Calculated properties

When C6H2B2Cl2O4 (P-1) at ambient pressure is measured, the volume is 13.04 Å³/atom (100 K, diffraction). When C6H2B2Cl2O4 (space group P-1) (at 4 GPa) is calculated with DFT (LDA), the volume is 10.1 Å³/atom.
When Ba2BiOPZn2 (space group Cm, #8) is calculated with DFT (r2SCAN), the lattice constant a is 12.52 Å, the lattice constant b is 4.227 Å, the lattice constant c is 7.694 Å, the density is 6.412 g/cm³, the mean distance to the nearest neighbour is 2.437 Å and the β of the conventional cell is 122.7 °.
Measurements on NTa (P63/mmc) find a = 3.048, c = 4.918 Å (diffraction). When NTa (space group P63/mmc, #194) is calculated with DFT (r2SCAN), the lattice constant a is 2.952 Å, the lattice constant c is 5.643 Å and the mean distance from the Ta site to its 6 nearest neighbours is 2.213 Å.
When AlC3Cr2Ta2 (space group P63/mmc, #194) is calculated with DFT-PBEsol, the volume is 11.2 Å³/atom.
When Ge5SrTe6 (space group C2/m, #12) is calculated with DFT (r2SCAN), the calculated smallest direct gap is 0.904 eV.
When BaEuCu2Se2F2 (space group P4mm) is calculated with DFT-PBEsol, the lattice constant a is 4.064 Å, the lattice constant c is 8.837 Å, the density is 6.967 g/cm³, the mean distance to the nearest neighbour is 2.495 Å, the shortest distance from F to its first shell of neighbours is 2.468 Å and the longest distance from F to its first shell of neighbours is 2.874 Å.
Experiment gives AlF6K3 (I41/a) a formation enthalpy of -795 kcal/mol (298 K). When AlF6K3 (space group R-3, #148) is calculated with hybrid DFT (HSE06), the formation energy is -3.30 eV/atom.
We ran TM on Cu2FeS4Si (space group Pmn21, #31) (↑↑↓↓ spin order) (remark: doubtful) and found that its energy relative to the parallel start is -27.63 meV per Fe atom.
We ran HSE06+D3(BJ) on C2H14F4O5SZr (space group P-1, #2) (remark: doubtful) and found that its hole mass (harmonic mean over directions) is 8.433 m_e.
We ran PET-OMat-S (machine-learned potential) on CoNi5Al2 (space group I4/mmm) and found that its elastic constant C44 is 119.5 GPa, its Poisson's ratio (Hill average) is 0.311, its longitudinal speed of sound in a polycrystal is 6.146 km/s, its transverse speed of sound in a polycrystal is 3.218 km/s and its elastic Debye temperature is 478.1 K.
We ran TASK on MgAl2O4 spinel (space group Fd-3m) (-1.5% biaxial strain in the (110) plane) (remark: doubtful) and found that its hole mass (harmonic mean over directions) is 1.590 m_e.
We ran DFT (LDA) on C2Mo3 (space group P4/mbm, #127) (lattice fixed to that of Mo3B2) and found that its density of states within about 0.2 eV of the Fermi level is 0.785 states/eV per atom.
When Mg3Rh4Ti (space group P4/mmm, #123) (ε = +3.6% along [001], all other strain components zero) is calculated with PET-OMAD-S (machine-learned potential), the energy relative to the unstrained cell is 10.89 meV/atom and the uniaxial stress, positive in tension is 6.412 GPa.
We ran DFT (r2SCAN) on Co2IrNb (space group Fm-3m, #225) and found that its net magnetic moment is 1.09 μB/atom.
We ran MS-B86bl on Mn3CuAl4 (space group Pmmm) (-1.2% biaxial strain in the (001) plane) and found that its net magnetic moment is 0.80 μB/atom.
We ran hybrid DFT (HSE06) on Al2Ga2NP3 (space group P3m1, #156) and found that its lattice constant a is 3.669 Å, its lattice constant c is 12.13 Å, its density is 3.525 g/cm³, its mean distance to the nearest neighbour is 2.194 Å, its shortest distance from P to its first shell of neighbours is 2.292 Å and its longest distance from P to its first shell of neighbours is 2.368 Å.